Calculated properties

monoclinic tungsten diphosphide(110) surface, 8.7 Å thick layer by DFT-PBEsol → surface energy σ 1.6 J m-2
PtGeSb$_2$Te$_5$ (space group P3m1), neutral Sb vacancy (V$_{Sb}$) (site 2 of 2), 36 atoms per supercell, pure elements as reference by rev-vdW-DF2 → formation energy -0.4 eV
BaNCSCl (space group P2$_1$/m) by DFT-PBEsol → unit cell dimension a 5.808 Å, lattice parameter b 4.569 Å, cell length c 8.576 Å [experimental value: a = 5.886, b = 4.658, c = 8.644 Å (single crystal, single-crystal X-ray diffraction, on the paper's own axes)]
Y$_2$TaNbO$_8$ (space group C2), Zr dopant on an Y site (Zr$_{Y}$) (site 2 of 2), 1 in every 4 substituted by DFT-PBE → total magnetic moment per cell 1 μ_B, maximum site-projected spin moment 0.307 μ_B
titanium monoaluminide(010) surface (space group C2/m), 7.3 Å thick layer by DFT-PBE → theoretical band gap 0.0 eV [experimental value: bulk TiAl (P4/mmm): band gap = 0 eV (metallic, no gap)]
Hf4N3 (space group I4/mmm), neutral N vacancy (site 1 of 2), 35-atom cell, Hf-rich by PET-OMat-S (machine-learned potential) → formation energy -0.1 eV
Ni$_2$GeSi (space group Pmc2$_1$) by DFT-PBE (remark: doubtful: it includes the strain energy of another functional's geometry) → formation energy -0.3 eV/atom
AlBN$_2$(010) surface (space group Cm), 4.0 Å thick layer by DFT-PBE (remark: doubtful: it includes the strain energy of another functional's geometry) → surface energy σ 2.5 J m-2
cuprous sulfate (space group Fddd), atomically thin sheet, layer count 3 by r2SCAN+D3(BJ) → mean nearest-neighbour distance 1.595 Å, thickness between the outermost atoms 9.078 Å, mean interlayer d-spacing 3.634 Å
BaGa3Au2 (space group P-3m1) by DFT (LDA) → theoretical band gap 0.0 eV
In5NP3As (space group Imm2), (010) surface, 4.1 Å film by PET-OMat-S (machine-learned potential) → surface energy σ 0.4 J m-2
Zr$_2$NbN$_3$(10$\bar{1}$0) surface (space group P$\bar{3}$m1), 5.6 Å thick layer by DFT-PBE → mean nearest-neighbour distance 2.089 Å, geometric slab thickness excluding atomic radii 4.344 Å, minimum distance between any two atoms 1.957 Å